Calculated properties

PET-MAD-S 1.6 (machine-learned potential) run on As2KTa in No. 122 (remark: without LO-TO splitting) finished: maximum zone-center phonon frequency (no LO-TO splitting) = 310 1/cm
PET-MAD-S 1.6 (machine-learned potential) run on Al4BiGa3P6 in No. 160 (remark: without LO-TO splitting) finished: maximum zone-center phonon frequency (no LO-TO splitting) = 464 1/cm
PBEsol run on Ba2SrO3 in Immm (remark: without LO-TO splitting) finished: maximum zone-center phonon frequency (no LO-TO splitting) = 323 1/cm
MACE-MPA-0 (machine-learned potential) run on Cu3Al in I4/mmm (remark: without LO-TO splitting) finished: maximum zone-center phonon frequency (no LO-TO splitting) = 285 1/cm
LDA run on berndtite (S2Sn) in No. 164, strained +1.5% in shear between [0001] and [11-20] (remark: doubtful: it relaxed to a cell whose proportions differ from the given one's by over 8%; without LO-TO splitting) finished: maximum zone-center phonon frequency (no LO-TO splitting) = 335 1/cm; vs measured: unstrained S2Sn (P-3m1): highest zone-centre phonon = 339 cm⁻¹ (single crystal, room-temperature far-infrared reflectivity)
PET-MAD-S 1.6+D3(BJ) (machine-learned potential) run on GaInSe2 in No. 156, pressurized to 1.5 GPa (remark: without LO-TO splitting) finished: maximum zone-center phonon frequency (no LO-TO splitting) = 274 1/cm
r2SCAN run on CdZnGe2Bi4 in I-4 (remark: without LO-TO splitting) finished: maximum zone-center phonon frequency (no LO-TO splitting) = 187 1/cm
GFN1-xTB (tight binding) run on AlGa2In2P5 in No. 119 (remark: without LO-TO splitting) finished: maximum zone-center phonon frequency (no LO-TO splitting) = 389 1/cm
GFN1-xTB (tight binding) run on anti-CdI2-type OTi2 in No. 164 (remark: without LO-TO splitting) finished: maximum zone-center phonon frequency (no LO-TO splitting) = 344 1/cm
PBEsol run on As4BeCdGe2 in No. 82, under uniaxial strain of +1% in the [001] direction (remark: without LO-TO splitting) finished: maximum zone-center phonon frequency (no LO-TO splitting) = 481 1/cm
N12 run on Cl4Cs2Yb in No. 139 (remark: without LO-TO splitting) finished: maximum zone-center phonon frequency (no LO-TO splitting) = 231 1/cm
PBEsol run on Al3CuNi2 in No. 164 (remark: without LO-TO splitting) finished: maximum zone-center phonon frequency (no LO-TO splitting) = 339 1/cm
PBEsol run on PRb3Te4 in No. 217 (remark: without LO-TO splitting) finished: maximum zone-center phonon frequency (no LO-TO splitting) = 330 1/cm
PBEsol run on Ge9Pb in No. 160 (remark: without LO-TO splitting) finished: maximum zone-center phonon frequency (no LO-TO splitting) = 275 1/cm
PBEsol run on Ga2MgN4Pb in No. 121 (remark: without LO-TO splitting) finished: maximum zone-center phonon frequency (no LO-TO splitting) = 596 1/cm
GAM run on KNbCl6 in R-3, at 8 GPa (remark: without LO-TO splitting) finished: maximum zone-center phonon frequency (no LO-TO splitting) = 387 1/cm
PET-OMat-S (machine-learned potential) run on Ca2LaNiSr in No. 123 (remark: without LO-TO splitting) finished: maximum zone-center phonon frequency (no LO-TO splitting) = 186 1/cm
PBEsol run on IrV3Zr2 in No. 166 (remark: without LO-TO splitting) finished: maximum zone-center phonon frequency (no LO-TO splitting) = 348 1/cm
r2SCAN run on AsIn3P2 in No. 115 (remark: without LO-TO splitting) finished: maximum zone-center phonon frequency (no LO-TO splitting) = 326 1/cm
PBEsol run on Ba2PdAuP2 in P-6m2, at 6 GPa (remark: without LO-TO splitting) finished: maximum zone-center phonon frequency (no LO-TO splitting) = 303 1/cm
MACE-MPA-0 (machine-learned potential) run on Ga2InPd3Rh3Zn3 in No. 35 (remark: without LO-TO splitting) finished: maximum zone-center phonon frequency (no LO-TO splitting) = 213 1/cm
HSE06 run on MnTi3 in No. 71, pressurized to 6 GPa (remark: without LO-TO splitting) finished: maximum zone-center phonon frequency (no LO-TO splitting) = 317 1/cm
HSE12s run on AgCu in No. 141 (remark: without LO-TO splitting) finished: maximum zone-center phonon frequency (no LO-TO splitting) = 181 1/cm
PBEsol run on GaAlN2 in C2/m (remark: without LO-TO splitting) finished: maximum zone-center phonon frequency (no LO-TO splitting) = 715 1/cm
r2SCAN+D3(BJ) run on MgO6TeTi in No. 149 (remark: without LO-TO splitting) finished: maximum zone-center phonon frequency (no LO-TO splitting) = 693 1/cm
MACE-MPA-0 (machine-learned potential) run on Na2NbO6Ta in No. 44 (remark: without LO-TO splitting) finished: maximum zone-center phonon frequency (no LO-TO splitting) = 927 1/cm
r2SCAN run on SrC2 in C2/m (remark: without LO-TO splitting) finished: maximum zone-center phonon frequency (no LO-TO splitting) = 1920 1/cm; vs measured: SrC2 (I4/mmm): highest zone-centre phonon = 1850 cm⁻¹ (powder)
PET-OMat-S (machine-learned potential) run on CdHg3MgTe5 in No. 160 (remark: without LO-TO splitting) finished: maximum zone-center phonon frequency (no LO-TO splitting) = 245 1/cm
HSE06 run on B2S6SnTi in No. 148, +0.5% isotropic strain within the (0001) plane (remark: without LO-TO splitting) finished: maximum zone-center phonon frequency (no LO-TO splitting) = 827 1/cm
HSE06 run on HgS4Te2Zn5 in No. 146 (remark: without LO-TO splitting) finished: maximum zone-center phonon frequency (no LO-TO splitting) = 308 1/cm
rVV10 run on Sb2Se3 in P-3m1 (remark: without LO-TO splitting) finished: maximum zone-center phonon frequency (no LO-TO splitting) = 194 1/cm; vs measured: Sb2Se3 (orthorhombic Pbnm, Pnma): highest zone-centre phonon = 213.3 cm⁻¹ (single crystal, Raman spectroscopy)
r2SCAN run on AuO4Sr2 in No. 139, constrained to the Sr2CuO4 lattice (remark: without LO-TO splitting) finished: maximum zone-center phonon frequency (no LO-TO splitting) = 926 1/cm